Simulation summary

| Formula | Space group | Theory | Atomic volume [Å^3/atom] | measured |
|---|---|---|---|---|
| rock-salt BaTe | Fm-3m | r2SCAN-L | 43.5 | volume = 42.62 Å³/atom (diffraction) |
| pyrite-type nickel disulfide | Pa3̄ | HSEsol | 15.1 | volume = 15.24 Å³/atom (135 K, diffraction) |